DFT results

Calculations on CrB3 in R-3m, #166 with HSE06 (remark: without LO-TO splitting) yield a top zone-centre optical mode of 1027 cm⁻¹. With CHGNet 0.3.0 (machine-learned potential), we obtain for L12 Pt3Al a lowest q = 0 optical phonon frequency ν_opt (minus sign if imaginary) of 41.82 cm⁻¹. With PBEsol, we obtain for Hf8Al3Pb in P422, #89 an average DOS within approximately ±0.4 eV of the Fermi level of 0.923 states/eV per atom, a polycrystalline shear modulus in the Voigt-Reuss-Hill approximation of 58.40 GPa, a Young's modulus (Voigt–Reuss–Hill average) of 149.5 GPa, an ω_max(Γ) of the simulation cell of 377.7 cm⁻¹, a formation energy referenced to the I4/mcm phases of Hf2Pb and Hf2Al of -22.77 meV per atom and a Poisson's ratio (Voigt–Reuss–Hill average) of 0.280. Calculations on CdZnSn in P63mc, #186 with r²SCAN yield a formation energy per atom of 0.12 eV per atom. With PBEsol, we obtain for Y3Sc3PtSi2 in P-62m, #189 an average DOS within approximately ±0.2 eV of the Fermi level of 1.458 states/eV per atom, a polycrystalline shear modulus in the Voigt-Reuss-Hill approximation of 37.38 GPa, a Young's modulus (Voigt–Reuss–Hill average) of 97.78 GPa, a C11 of 120.4 GPa, a C12 of 63.94 GPa and a C13 of 70.06 GPa. Calculations on Cu2NiSiO4 in P2/m with HSE06 yield a lowest q = 0 optical phonon frequency ν_opt (minus sign if imaginary) of 108.1 cm⁻¹. With MACE-MPA-0 (machine-learned potential), we obtain for Y2LuFeO in P4/mmm, #123 (at p = 15 GPa) a mean atomic volume of 18.3 Å3/atom. Calculations on ScTaMo4 in F-43m, #216 with SOGGA yield an average DOS within approximately ±0.2 eV of the Fermi level of 0.491 states/eV per atom. With r²SCAN, we obtain for Bi2GeO5 in Cmc21 a length of lattice vector a of 15.72 Å, a cell parameter along the b axis of 5.519 Å, a c-axis lattice parameter of 5.401 Å, a crystallographic density Dx of 8.088 g/cm³ and an average nearest-neighbor distance of 1.956 Å. In the lab, it shows a = 15.667, b = 5.493, c = 5.376 Å (diffraction, on the paper's own axes). With PBEsol, we obtain for PtAlSi in P4/nmm, #129 an electrical resistivity at 300 K of 13.5 uOhm cm. Calculations on calcite calcium carbonate in R-3c, #167 (at p = 4 GPa) with PBEsol yield a lowest q = 0 optical phonon frequency ν_opt (minus sign if imaginary) of 71.27 cm⁻¹. With PBEsol, we obtain for Ga4SnAs2Se in I-42m, #121 a C44 of 40.27 GPa, a Poisson's ratio (Voigt–Reuss–Hill average) of 0.263, a polycrystalline longitudinal sound velocity of 4.336 km s⁻¹, an aggregate shear-wave velocity VS of 2.458 km s⁻¹ and a θD from the mean sound velocity of 279.8 K.